DFT results

## PbSnTe₂(010) surface (C2/m), 11.5 Å slab
PBE results
E_vac − E_VBM: 4.35 eV

## PVO₄(100) surface (I4̄), 5.2 Å slab
PBE results
E_vac − E_VBM: 5.64 eV

## sylvite (potassium chloride), (001)-oriented surface, 9.3 Å slab
LDA results
E_vac − E_VBM: 6.41 eV
experimental value: KCl (Fm-3m): ionisation energy 8.6 eV (slow-electron absorption)

## RbF (Fm-3m), (001) surface, 10.9 Å film
LAK results
E_vac − E_VBM: 6.11 eV

## SnSi₂(110) surface (Imma), 3.9-Å-thick slab passivated with hydrogen
PBE results
E_vac − E_VBM: 5.75 eV

## BiSi2TaO8 (I-4m2), (100) surface, 10.3 Å film
TPSS results
E_vac − E_VBM: 6.62 eV

## HfSSe (P3m1), 2D sheet, 5-layer-thick film
PBE+D3(BJ) results
E_vac − E_VBM: 5.69 eV

## CdHgTe2 (P3m1), (11-20) surface, 4.6 Å film
HSEsol results
E_vac − E_VBM: 5.93 eV

## orthorhombic lanthanum scandate(001) surface (Pnma), 8.5 Å slab
PBE results
E_vac − E_VBM: 5.62 eV

## Mg₃Zn₂O₅(100) surface (C2/m), 8.6 Å slab
PBE results
E_vac − E_VBM: 3.81 eV

## β-gallium(III) oxide(100) surface (C2/m), 18.2 Å slab
PBE+D3(BJ) results
E_vac − E_VBM: 7.15 eV

## AuScO2 (P63/mmc), (10-10) surface, 11.2 Å film
WC results
E_vac − E_VBM: 5.26 eV